r2SCAN+DMFT at 600 K with a fixed double counting, paramagnetic predicts that MnP-type FeP in Pnma (double counting: fixed, kelvin: 600) has a paramagnetic DMFT band gap of 0.0 eV.

r²SCAN gives La<sub>4</sub>Ir<sub>6</sub>O<sub>19</sub> in I23, no. 197 a magnetic moment of 0.07 μB/atom.

r²SCAN gives ScCu<sub>3</sub>Ga<sub>2</sub> in P6/mmm, no. 191 a volume per atom of 14.8 Å³ per atom.

r²SCAN predicts that LiRh in P-6m2, no. 187 has a crystal density of 6.93 g/cm^3, an energy above the convex hull of competing phases of -2 meV atom⁻¹ and a Fermi-level density of states of 0.54 per eV per atom.

G0W0 with spin-orbit coupling gives weberite-type calcium pyroantimonate a theoretical bandgap energy of 4.53 eV. When it is measured, the optical gap is 4.5 eV (from a Tauc plot, at an unstated temperature, by diffuse reflectance, on a powder).

r²SCAN predicts that MgAl<sub>2</sub> in I4<sub>1</sub>/amd, no. 141 has a crystal density of 2.44 g/cm^3, an energy above the convex hull of competing phases of 34 meV atom⁻¹, a cohesive energy per atom of 2.95 eV per atom and a Fermi-level density of states of 0.39 per eV per atom.

r2SCAN+U gives SrMn<sub>4</sub>O<sub>8</sub> in C2/m, no. 12 an enthalpy of formation of -2.17 eV per atom.

r²SCAN predicts that Hf<sub>6</sub>O in R-3, no. 148 has a theoretical bandgap energy of 0.00 eV.

r2SCAN+U predicts that LuVO<sub>3</sub> perovskite has a magnetic moment of 0.40 μB/atom.

HSE06 gives AgIn<sub>2</sub>AsSe<sub>2</sub> in Cm, no. 8 a theoretical smallest direct gap of 0.59 eV and a theoretical E<sub>g</sub>^SOC of 0.54 eV.

r2SCAN+U gives YCu<sub>2</sub>O<sub>4</sub> in C2/c, no. 15 a crystal density of 6.11 g/cm^3 and an energy above the convex hull of competing phases of -43 meV atom⁻¹.

r²SCAN predicts that a (102) slab of NdZnAsO in P4/nmm, no. 129 (remark: 4f levels left out) has an ionization energy of 3.86 eV.